At the PBE level, Ti6GaSn in P-6m2 shows an average volume per atom of 17.3 Å³/atom.

According to r²SCAN, the barium ruthenium germanide BaRu₂Ge₂ in I4/mmm has an average volume per atom of 21.4 Å³/atom.

According to r²SCAN+rVV10, the potassium beryllium aluminum fluoride KBeAlF₆ in C2 has an average volume per atom of 13.0 Å³/atom.

According to r²SCAN, Cs2HfI6 in Fm-3m has an average volume per atom of 45.7 Å³/atom. When it is measured, the volume is 43.46 Å³/atom (diffraction).

At the r²SCAN level, Rb₂TeS₂ in C2/c shows an average volume per atom of 33.3 Å³/atom.

At the r²SCAN+U level, manganese carbonate in P2/c shows an average volume per atom of 10.7 Å³/atom. Experimentally, MnCO3 (R-3c) has a volume of 10.28 Å³/atom (diffraction).

At the PBE level, the manganese iron zirconium telluride MnFe₂ZrTe₂ in P4̄m2 shows an average volume per atom of 17.9 Å³/atom.

According to PBE, rhombohedral calcium uranate has an average volume per atom of 13.0 Å³/atom.

At the r²SCAN+rVV10 level, the Y-Co-Sn compound YCoSn in P6̄2m shows an average volume per atom of 19.8 Å³/atom.

According to PBE, B-Nb2O5 in C2/c has an average volume per atom of 12.5 Å³/atom. Experimentally, it has a volume of 11.91 Å³/atom (diffraction).

According to r²SCAN, the lithium manganese nitride Li₃MnN₂ in Ibam has an average volume per atom of 9.2 Å³/atom.

According to r²SCAN+rVV10, magnesium telluride in P4₂/mnm has an average volume per atom of 34.8 Å³/atom. In experiments on MgTe (P63mc), the volume is 33.00 Å³/atom (diffraction).

At the PBE level, δ-Ni₅Ga₃ shows an average volume per atom of 12.0 Å³/atom. Measurements on it find a volume of 11.92 Å³/atom (diffraction).

At the r²SCANh level, sulvanite-type copper niobium sulfide shows an average volume per atom of 20.8 Å³/atom. When it is measured, the volume is 20.80 Å³/atom (294 K, diffraction).

According to r²SCAN+U, Co2SiO4 in Pnma has an average volume per atom of 10.6 Å³/atom. Experimentally, it has a volume of 10.56 Å³/atom (diffraction).

At the r²SCAN level, the lithium iron hydride Li₂FeH₆ in Imm2 shows an average volume per atom of 7.8 Å³/atom.

According to r²SCAN, BaLaMgRuO₆ in F4̄3m has an average volume per atom of 12.6 Å³/atom.

According to PBE, the lithium silicide Li₂Si in R3̄m has an average volume per atom of 16.7 Å³/atom.

At the PBE level, the Sm-Ru-Al compound Sm₂RuAl₃ in P6₃/mmc (no spin) shows an average volume per atom of 20.1 Å³/atom.

At the r²SCAN level, strontium hydride in Fm3̄m shows an average volume per atom of 16.8 Å³/atom. Experiment gives SrH2 (Pnma) a volume of 14.93 Å³/atom (293 K, diffraction).

At the r²SCAN level, V₅W₅Ge₂C₈ in R3m (no spin) shows an average volume per atom of 10.8 Å³/atom.

At the r²SCAN level, ordered Hf₀.₄Zr₀.₆O₂ in I4/mmm shows an average volume per atom of 10.9 Å³/atom.

According to r²SCAN, the lanthanum yttrium nitride La₃YN₄ in R3̄m has an average volume per atom of 17.6 Å³/atom.

At the r²SCAN level, Sb₃O₄Cl in P2/c shows an average volume per atom of 18.4 Å³/atom.

According to r²SCAN+rVV10, the francium lithium chloride FrLiCl₂ in I4̄m2 has an average volume per atom of 28.1 Å³/atom.

According to r²SCAN+rVV10, the potassium gold sulfide KAu₃S₂ in R3̄m has an average volume per atom of 29.5 Å³/atom.

According to r²SCAN, U₃B₂C in P3m1 has an average volume per atom of 13.7 Å³/atom.

At the PBE level, Na3YBr6 in R3 shows an average volume per atom of 32.1 Å³/atom.

According to r²SCAN, the La-Pd-In compound LaPdIn₂ in Cmcm has an average volume per atom of 23.9 Å³/atom. When it is measured, the volume is 23.24 Å³/atom (diffraction).

According to r²SCAN+rVV10, the potassium tantalum bromide K₂TaBr₆ in P2₁/c has an average volume per atom of 31.1 Å³/atom.

At the r²SCAN level, the plutonium molybdenum hydride PuMoH₉ in P6̄m2 shows an average volume per atom of 7.9 Å³/atom.

At the PBEsol level, 1T-VTe2 in P-3m1 shows an average volume per atom of 23.9 Å³/atom. Measurements on VTe2 (C2/m) find a volume of 24.47 Å³/atom (diffraction).